| crystal | symmetry | system | method | remark | result | measured |
|---|---|---|---|---|---|---|
| WSiC2 | P3m1 | - | LDA (VWN) | - | mean density of states in a window of roughly ±0.2 eV centred on EF 0.267 states/eV per atom; average electron speed at the Fermi level 4.596 10⁵ m/s | - |
| FeNiB2 | Pmn21 | +1.5% uniaxial strain along [100] | PBE | doubtful | mean density of states in a window of roughly ±0.2 eV centred on EF 0.288 states/eV per atom | - |
| ordered In0.5Ga0.5Sb | R-3m | - | PBEsol | - | mean density of states in a window of roughly ±0.2 eV centred on EF 0.571 states/eV per atom; average electron speed at the Fermi level 9.073 10⁵ m/s | - |
| Mn2BaP2 | P-3m1 | - | LDA | - | mean density of states in a window of roughly ±0.2 eV centred on EF 0.781 states/eV per atom; degree of spin polarisation around EF -9.47 %; largest on-site spin moment 1.415 μB | Mn2BaP2 (ThCr2Si2-type tetragonal, I4/mmm): ordered moment = 4.2 μB (powder, for Mn, neutron diffraction) |
| Mo3TiN4 | P2/m | ε_biax = +0.8% in the (001) plane | r2SCAN | - | mean density of states in a window of roughly ±0.2 eV centred on EF 0.430 states/eV per atom; E_strained − E_unstrained 2.380 meV atom⁻¹; ⟨σ∥⟩ (tension positive) 5.072 GPa | - |
| bcc Mo | - | - | PBE | - | mean density of states in a window of roughly ±0.2 eV centred on EF 0.628 states/eV per atom; average electron speed at the Fermi level 7.721 10⁵ m/s; isotropic shear modulus μ (Hill approximation) 116.6 GPa; isotropic Young's modulus in the Voigt–Reuss–Hill (VRH) scheme 304.1 GPa; elastic tensor component C11 457.9 GPa; elastic tensor component C12 159.3 GPa | shear modulus = 117 GPa (297 K), Young's modulus = 324 GPa (bcc), C11 = 450.02 GPa (bcc), C12 = 176 GPa (bcc, single crystal, 298 K) |
| AuAgSc2 | Fm-3m | - | PBE | - | mean density of states in a window of roughly ±0.2 eV centred on EF 0.787 states/eV per atom; average electron speed at the Fermi level 4.114 10⁵ m/s | - |
| B33 ZrCu | - | ε_biax = +3% in the (100) plane | r2SCAN | - | mean density of states in a window of roughly ±0.2 eV centred on EF 0.938 states/eV per atom; average electron speed at the Fermi level 2.504 10⁵ m/s; E_strained − E_unstrained 17.32 meV atom⁻¹; ⟨σ∥⟩ (tension positive) 5.308 GPa | - |
| Au | Fm-3m | - | PBEsol | - | mean density of states in a window of roughly ±0.2 eV centred on EF 0.283 states/eV per atom; average electron speed at the Fermi level 13.39 10⁵ m/s; isotropically averaged Drude plasma energy 8.944 eV; ρ0λ averaged over transport directions 8.345 10⁻¹⁶ Ω m² | plasma energy = 9 eV (Drude, interband term separate) |
| BaSi2 | P6/mmm | - | PBEsol | - | mean density of states in a window of roughly ±0.2 eV centred on EF 0.566 states/eV per atom | - |
| Zr2S3Te | P3m1 | on the lattice of W2S3Te | optB88-vdW | - | mean density of states in a window of roughly ±0.2 eV centred on EF 0.664 states/eV per atom | - |
| TiMoC2 | R-3m | - | RPBE | - | mean density of states in a window of roughly ±0.2 eV centred on EF 0.326 states/eV per atom; average electron speed at the Fermi level 5.308 10⁵ m/s | - |
| alpha-Sn | Fd-3m | - | PBE+SOC | - | mean density of states in a window of roughly ±0.2 eV centred on EF 0.086 states/eV per atom | - |
| BiAlAg6 | Pmm2 | +0.75% [010] uniaxial strain | PBE | - | mean density of states in a window of roughly ±0.2 eV centred on EF 0.290 states/eV per atom | - |
| Ag2Sr | Fd-3m | - | revPBE | - | mean density of states in a window of roughly ±0.2 eV centred on EF 0.634 states/eV per atom | - |
| MnCo2Pd | P4mm | +2% uniaxial strain along [110] | PBE | - | mean density of states in a window of roughly ±0.2 eV centred on EF 0.731 states/eV per atom; average electron speed at the Fermi level 2.948 10⁵ m/s; degree of spin polarisation around EF -51.24 %; largest on-site spin moment 3.441 μB | - |
| MoWZr | Imma | ε_biax = +1% in the (001) plane | PBEsol | - | mean density of states in a window of roughly ±0.2 eV centred on EF 0.506 states/eV per atom; E_strained − E_unstrained 3.001 meV atom⁻¹; ⟨σ∥⟩ (tension positive) 2.771 GPa | - |
| InAu2 | P63/mmc | - | LAK | - | mean density of states in a window of roughly ±0.2 eV centred on EF 0.283 states/eV per atom | - |
| Sn2GeC5 | Pmm2 | - | PBEsol | - | mean density of states in a window of roughly ±0.2 eV centred on EF 0.232 states/eV per atom | - |
| LaIr3Si2 | P6/mmm | at 5 GPa | TPSS | - | mean density of states in a window of roughly ±0.2 eV centred on EF 0.238 states/eV per atom | - |
| tetragonal WSi2 | I4/mmm | - | PBEsol | - | mean density of states in a window of roughly ±0.2 eV centred on EF 0.084 states/eV per atom; relative energy vs. the P6222 polymorph -67.96 meV atom⁻¹ | - |
| La2RuBiO6 | R3 | - | vdW-DF-C09 | doubtful: it relaxed to a cell whose proportions differ from the given one's by over 8% | mean density of states in a window of roughly ±0.2 eV centred on EF 0.361 states/eV per atom; degree of spin polarisation around EF -93.08 %; largest on-site spin moment 0.738 μB | - |
| L12 Fe3Ni | Pm-3m | -3.6% biaxial strain in the (111) plane, other dimensions held | PBEsol | - | mean density of states in a window of roughly ±0.2 eV centred on EF 1.532 states/eV per atom; degree of spin polarisation around EF 33.89 %; largest on-site spin moment 1.464 μB; ⟨σ∥⟩ (tension positive) -21.14 GPa | - |
| HfZrC2 | R-3m | -1.2% biaxial strain in the (0001) plane | PBEsol | - | mean density of states in a window of roughly ±0.2 eV centred on EF 0.149 states/eV per atom; E_strained − E_unstrained 5.990 meV atom⁻¹; ⟨σ∥⟩ (tension positive) -6.479 GPa | - |
| FeCuP | P-62m | - | PBE | - | mean density of states in a window of roughly ±0.2 eV centred on EF 0.509 states/eV per atom; degree of spin polarisation around EF 5.85 %; largest on-site spin moment 1.937 μB | - |
| Ti2Ta2Ru5Ni | P4mm | - | r2SCAN | - | mean density of states in a window of roughly ±0.2 eV centred on EF 0.555 states/eV per atom; degree of spin polarisation around EF -36.19 %; largest on-site spin moment 0.685 μB | - |
| Mo4W3Al | P2 | sheared by +3.6% between the [010] and [100] axes | rVV10 | - | mean density of states in a window of roughly ±0.2 eV centred on EF 0.562 states/eV per atom | - |
| MnP-type CrP | Pnma | - | PW91 | - | mean density of states in a window of roughly ±0.2 eV centred on EF 0.813 states/eV per atom | - |
| WTiSSe3 | P3m1 | - | GFN1-xTB (tight binding) | - | mean density of states in a window of roughly ±0.2 eV centred on EF 0.416 states/eV per atom; isotropic shear modulus μ (Hill approximation) 16.98 GPa; isotropic Young's modulus in the Voigt–Reuss–Hill (VRH) scheme 46.09 GPa; elastic tensor component C11 142.3 GPa; elastic tensor component C12 34.21 GPa; elastic tensor component C13 16.35 GPa | - |
| NbHfN2 | P-6m2 | - | rSCAN | - | mean density of states in a window of roughly ±0.2 eV centred on EF 0.331 states/eV per atom; average electron speed at the Fermi level 4.689 10⁵ m/s | - |
| In2Ni3 | R-3m | - | PBEsol | - | mean density of states in a window of roughly ±0.2 eV centred on EF 0.512 states/eV per atom | - |
| Au8S | F-43m | pressurized to 4 GPa | LAK | - | mean density of states in a window of roughly ±0.2 eV centred on EF 0.108 states/eV per atom | - |